With HSE06+D3, we obtain for Be₂F₃I [Cm] a computed band gap of 6.09 eV.
With hybrid DFT (HSE06), we obtain for the bismuth chromium chloride BiCrCl₆ [C2] (lattice parameters set to BiCrBr₆ values) an electron effective mass of 2.48 electron masses.
Calculations on KZnSbBr2Cl4 [C2] with PET-OMat-S (machine-learned potential) yield a bulk modulus of 15 GPa.
Calculations on CsKLaBiTe₄ [P2/m] with DFT-PBEsol yield a formation energy of -1.00 eV per atom.
With hybrid DFT (HSE06), we obtain for intermetallic Au₂AgSn₄ [R3̄m] a density of states within about 0.2 eV of the Fermi level of 0.364 states/eV per atom.
Calculations on intermetallic Ti₂NbMo₅ [I4/mmm] with PET-OMAD-S (machine-learned potential) yield a volume of 15.5 Å³ per atom.
With DFT-PBEsol, we obtain for NbAu5 [Cmmm] (+1% biaxial strain in the (001) plane) a volume of 17.2 Å³ per atom.
With BEEF-vdW, we obtain for Sc2TaN3O [Immm] a computed smallest direct gap of 0.287 eV.
With DFT (LDA), we obtain for intermetallic Ni₅Ga₃ [Cmmm] a computed band gap of 0.00 eV.
With DFT-PBEsol, we obtain for Ba2PbMnO6 [P-3m1] (spins parallel) a lattice constant a of 5.785 Å, a lattice constant c of 5.462 Å, a density of 6.638 g/cm³ and a mean distance to the nearest neighbour of 2.100 Å.
Calculations on the hafnium niobium fluoride HfNbF₆ [P4/mmm] (P4/mmm ordered phase, 67% dissimilar pairs) with OFR2 yield a volume of 17.4 Å³ per atom.
Calculations on BaCu₂GeS₄ [I222] with DFT-PBEsol yield a formation energy of -0.81 eV per atom.
With PBEsol+DMFT, we obtain for the lanthanum chromium copper phosphide La₂CrCu₃P₄ [P4̄m2] (lattice parameters set to La₂CrIr₃P₄ values) a largest lasting moment of a d shell in the paramagnet of 3.995 μB and a largest instantaneous moment of a d shell of 4.130 μB.
Calculations on the tungsten silicide WSi [P2₁3] (lattice parameters set to CrSi values) with MS2 yield a density of states within about 0.2 eV of the Fermi level of 0.463 states/eV per atom.
With DFT-PBEsol, we obtain for L10 VPt a volume of 13.8 Å³ per atom. In the lab, it shows a volume of 14.08 Å³/atom (diffraction).
Calculations on MgGaAlSe₂STe [P1] with SG4 (remark: doubtful: it includes the strain energy of another functional's geometry) yield a formation energy of -0.73 eV per atom.